Simulation summary

[GGA-PBEsol] Mn₂PtPd in No. 47, [100] axis strained uniaxially by +1.2%: largest on-site spin moment = 3.565 μB, strain-induced change in total energy = 1.146 meV per atom, axial stress under uniaxial loading (tensile positive) = 2.287 GPa; vs measured: unstrained Mn2PtPd (alloy, P4/mmm): ordered moment = 4.09 μB (for Mn, 296 K, neutron powder diffraction)
[PBE+U] Li₃Mn₆O₁₃ in No. 12: largest on-site spin moment = 3.430 μB